Within DFT-PBEsol, trigonal Pr2O3 (P-3m1, no. 164) ((11-20) plane strained biaxially by -3.6%, remaining dimensions unchanged) is found to have a DOS within ~0.2 eV of E_F of 2.186 states/eV per atom, a degree of spin polarisation around E_F of 100 %, a largest local magnetic moment (spin contribution) of 1.840 μ_B, an E_strained − E_unstrained of 36.53 meV/atom and a half-trace of the in-plane stress tensor (compression negative) of -11.80 GPa.
Within DFT-r2SCAN, Ag7Pb3 (C2/m) is found to have a formation energy per atom of 0.10 eV/atom.
Within DFT-r2SCAN, rhombohedral Na2MnTeO6 (R3, no. 146) (spin-unpolarized) is found to have an a of 5.114 Å, a c-axis length of 15.72 Å, a mass per unit volume of 4.540 g/cm^3 and an average nearest-neighbor distance ⟨d_NN⟩ of 1.976 Å.
Within DFT-HSE06, AgInSe2 (P42/m) (+1% uniaxial strain along [100], other dimensions held) is found to have a theoretical bandgap energy of 3.22 eV. In experiments on unstrained AgInSe2 (I-42d), the band gap is 1.18 eV.
monoclinic In2ScB2N5 (Cm, no. 8) (in the unit cell of In2AlB2N5) was studied in r²SCAN-L, where its theoretical bandgap energy equals 1.65 eV.
Ba6MgLi (I4/mmm) was studied in DFT-r2SCAN, where its DOS within ~0.2 eV of E_F equals 1.350 states/eV per atom, its G_Hill equals 6.71 GPa, its VRH-averaged elastic modulus E equals 16.37 GPa, its C11 equals 17.17 GPa, its C12 equals 5.23 GPa and its C13 equals 6.64 GPa.
Within MACE-MPA-0 (machine-learned potential), hexagonal LaAlBi2 (P6/mmm, no. 191) is found to have a wavenumber of the lowest-lying optical phonon at the Brillouin zone centre (negative if imaginary) of -28.48 cm-1.
Within DFT-PBEsol, monoclinic Si5S6 (C2/m, no. 12) (+0.8% strain applied along the [100] axis) is found to have a mean atomic volume of 17.0 Å³/atom.
B19 VPt (Pmma) was studied in MACE-MPA-0 (machine-learned potential), where its mean atomic volume equals 14.3 Å³/atom. In experiments on VPt (P4/mmm), the volume is 14.08 Å³/atom (diffraction).
tetragonal CrNbF6 (P4/mmm, no. 123) (ferromagnetic order) was studied in mBEEF, where its DOS within ~0.2 eV of E_F equals 0.337 states/eV per atom, its degree of spin polarisation around E_F equals -34.06 % and its largest local magnetic moment (spin contribution) equals 3.164 μ_B.
Li2HfF6 (P-31m) was studied in WC, where its mean atomic volume equals 11.2 Å³/atom. Measurements on it find a volume of 11.06 Å³/atom (293 K, diffraction).
Within rev-vdW-DF2, monoclinic SnTiBr6 (C2/m, no. 12) (remark: doubtful) is found to have a directional harmonic mean hole mass ⟨1/m_h*⟩⁻¹ of 0.326 m_e.
rhombohedral Hf4Mo3 (R-3m, no. 166) (in the unit cell of Nb4Mo3) was studied in SevenNet-0 (machine-learned potential), where its C44 equals 12.76 GPa, its polycrystalline Poisson's ratio ν (Hill average) equals 0.475, its longitudinal sound speed in the polycrystalline material equals 3.980 km s⁻¹, its polycrystalline shear wave velocity equals 0.865 km s⁻¹ and its elastic-constant Debye temperature T_D equals 114.1 K.
Within BLYP, KTlBa2Br6 (R3) (remark: doubtful: it includes the strain energy of another functional's geometry) is found to have a formation energy per atom of -2.13 eV/atom.
tetragonal Y2MnNi4P3 (P-4m2, no. 115) was studied in DFT-r2SCAN, where its mean atomic volume equals 14.4 Å³/atom.
tetragonal Nb2Ge (I4/mcm, no. 140) was studied in BEEF-vdW (remark: doubtful: it includes the strain energy of another functional's geometry), where its formation energy per atom equals -0.35 eV/atom.
NdCuPb (P63/mmc) was studied in PBEsol+SOC (remark: not the ground state), where its total magnetic moment per atom equals 1.12 μB per atom.
Pd5NiSi6 (C2/m) was studied in DFT-PBEsol, where its mean atomic volume equals 13.4 Å³/atom.
Within DD-RSH-CAM, α-GeSe (+0.75% strain applied along the [010] axis) is found to have a theoretical minimum direct band gap of 1.353 eV. In experiments on unstrained GeSe (Pnma), the smallest direct gap is 1.15 eV (single crystal, room-temperature absorption).
Within DFT-r2SCAN, Ge3SeSTe (C2/c) is found to have a mean atomic volume of 23.0 Å³/atom.
rhombohedral NbSe2 (R3m, no. 160) was studied in r²SCAN+D3(BJ), where its DOS within ~0.2 eV of E_F equals 0.697 states/eV per atom.
Within HSE12, V2GaC (P63/mmc) (+1% biaxial strain in the (0001) plane) is found to have a theoretical bandgap energy of 0.00 eV.
β-MoGe2 (I4/mmm, no. 139) (+1.6% strain applied along the [110] axis) was studied in DFT-PBEsol, where its mean atomic volume equals 15.0 Å³/atom. As measured, unstrained MoGe2 (Pnma) has a volume of 15.65 Å³/atom (diffraction).
tetragonal MgCd2HgS4 (I-42m, no. 121) was studied in vdW-DF3-opt2, where its directional harmonic mean hole mass ⟨1/m_h*⟩⁻¹ equals 0.382 m_e.
rhombohedral Cd3SnZnSe5 (R3m, no. 160) was studied in DFT-r2SCAN, where its mean atomic volume equals 22.9 Å³/atom.
Within DFT-r2SCAN, tetragonal Rb2SI4 (I4/mmm, no. 139) is found to have a G_Hill of 5.10 GPa, a VRH-averaged elastic modulus E of 12.83 GPa, a C11 of 17.68 GPa, a C12 of 4.25 GPa and a C13 of 5.26 GPa.
wolframite-type GaTaO4 ((010) plane strained biaxially by -2%) was studied in DFT-HSE06, where its theoretical minimum direct band gap equals 5.549 eV, its E_strained − E_unstrained equals 10.47 meV/atom and its half-trace of the in-plane stress tensor (compression negative) equals -7.981 GPa.
Within MACE-MPA-0 (machine-learned potential), orthorhombic K2SiAsP (Ima2, no. 46) (under uniaxial strain of -2.4% in the [001] direction, other dimensions fixed) is found to have an E_strained − E_unstrained of 2.381 meV/atom and a stress along the uniaxial loading direction (positive for tension) of -1.130 GPa.
tetragonal EuMnAlIn2 (P4/mmm, no. 123) was studied in DFT-PBEsol, where its mean atomic volume equals 22.6 Å³/atom.
RbK2Cu3As2 (R-3m) was studied in DFT-HSE06, where its mean atomic volume equals 26.0 Å³/atom.
trigonal GaAlPSb (P3m1, no. 156) was studied in DFT-r2SCAN, where its mean atomic volume equals 24.7 Å³/atom.
Within MACE-MPA-0 (machine-learned potential), A15 Nb3Au ((111) plane strained biaxially by -3%) is found to have an E_strained − E_unstrained of 24.20 meV/atom and a half-trace of the in-plane stress tensor (compression negative) of -7.586 GPa.